Simulation summary

Q: What does r2SCAN+U give for monoclinic Fe₂O₁₃Ru₂Sr₈ (space group C2/m, no. 12) (remark: without LO-TO splitting)?
A: The highest zone-center phonon frequency is 802 cm⁻¹.

Q: What does r²SCAN give for calcium-ferrite-type CaGa₂O₄ (space group Pnma, no. 62) (remark: without LO-TO splitting)?
A: The highest zone-center phonon frequency is 679 cm⁻¹.

In experiments on K2O8V3 (P4bm), the highest zone-centre phonon is 972 cm⁻¹ (fresnoite, single crystal, polarised Raman scattering).
Q: What does r2SCAN+U give for fresnoite-type K₂O₈V₃ (remark: without LO-TO splitting)?
A: The highest zone-center phonon frequency is 1009 cm⁻¹.

Q: What does r²SCAN give for BaMg2F7 (space group Cmmm) (remark: has imaginary modes; without LO-TO splitting)?
A: The highest zone-center phonon frequency is 525 cm⁻¹.